Simulation summary

CaAlSi [P4/nmm]
functional: rev-vdW-DF2
formation energy: -0.4 eV/atom

Co3In2B2 [Cmmm]
functional: PET-OMat-S (machine-learned potential)
lowest optical phonon at the zone centre (negative if imaginary): 57.27 cm⁻¹

Bi2SiO5 [Cmc21], -3% uniaxial strain along [100]
functional: PBEsol
calculated band gap: 2.5 eV

CaHf2O6Pb [Imm2]
functional: r2SCAN+rVV10
hole mass (harmonic mean over directions): 1.721 m_e

InN6Y5 [P2/m]
functional: HSE06
lowest optical phonon at the zone centre (negative if imaginary): 90.73 cm⁻¹

RuCuAl6 [Fm-3m]
functional: PBEsol
shear modulus (Hill average): 28.59 GPa
Young's modulus (Hill average): 79.82 GPa
elastic constant C11: 206.1 GPa
elastic constant C12: 88.86 GPa
elastic constant C44: 16.87 GPa
Poisson's ratio (Hill average): 0.396

AuMoNb2 [P4/mmm]
functional: AM05
volume: 17 Å³/atom

ordered Al0.5Ga0.5Sb0.25As0.75 [Pmm2]
functional: PBEsol
lowest optical phonon at the zone centre (negative if imaginary): 53.71 cm⁻¹

Ga3LaRu2 [P6/mmm]
functional: LDA
density of states within about 0.2 eV of the Fermi level: 0.813 states/eV per atom

Pt3Se10SnZr [P3m1], at 3 GPa
functional: r2SCAN+D3(BJ)
remark: without LO-TO splitting
highest zone-center phonon: 273 cm-1

ordered Sc0.25Ga0.25Al0.5N [P3m1]
functional: LDA
elastic Debye temperature: 660.0 K

BaMg2S2Se [Immm], +1.5% uniaxial strain along [001]
functional: HISS
calculated band gap: 3.1 eV

rhombohedral aluminum fluoride
functional: RPA@r2SCAN
formation energy: -3.8 eV/atom
measured: formation enthalpy = -1510.4 kJ/mol (single crystal, 298.15 K, fluorine combustion calorimetry)

CuMg2Si2 [P4/mbm]
functional: HSE06
calculated band gap: 0.0 eV

AlGaS3 [R32]
functional: HSE06
calculated band gap: 2.3 eV

niobium trialuminide [P4/mmm]
functional: HISS
calculated band gap: 0.0 eV
measured: NbAl3 (tI8 (Al3Ti type), I4/mmm): band gap = 0 eV (a metal, no gap)

ilmenite-type NaNbO3 [R-3], +2% biaxial strain in the (0001) plane
functional: PBE0
calculated smallest direct gap: 6.279 eV
measured: unstrained NaNbO3 (Pbcm): smallest direct gap = 4.45 eV (295 K, spectroscopic ellipsometry)

InGaAl4P6 [P3m1], -3% biaxial strain in the (0001) plane
functional: r2SCAN
volume: 20 Å³/atom

Ca2LuO6W [C2/m], on the lattice of Sr2LuWO6
functional: r2SCAN
mean distance to the nearest neighbour: 2.103 Å
mean distance from the Ca site to its 5 nearest neighbours: 2.475 Å

Ir2PtSi4 [R-3m], at 3 GPa
functional: r2SCAN
remark: without LO-TO splitting
highest zone-center phonon: 399 cm-1

2H-molybdenum ditelluride [P6_3/mmc]
functional: PBEsol+DMFT
largest lasting moment of a d shell in the paramagnet: 0.061 μB
largest instantaneous moment of a d shell: 1.785 μB

AlMgRh2 [P4/mmm]
functional: HSE06
density of states within about 0.2 eV of the Fermi level: 0.224 states/eV per atom
mean Fermi velocity: 9.509 10⁵ m/s
shear modulus (Hill average): 96.47 GPa
Young's modulus (Hill average): 241.8 GPa
elastic constant C11: 305.9 GPa
elastic constant C12: 102.2 GPa

ordered Zn0.5Hg0.5Se0.25Te0.75 [P3m1], -0.8% biaxial strain in the (10-10) plane
functional: PET-MAD-S 1.6 (machine-learned potential)
energy relative to the unstrained cell: 0.865 meV/atom
mean in-plane stress, positive in tension: -0.594 GPa

H6Hf2Te3Ti [Cm]
functional: vdW-DF-C09
calculated band gap: 0.0 eV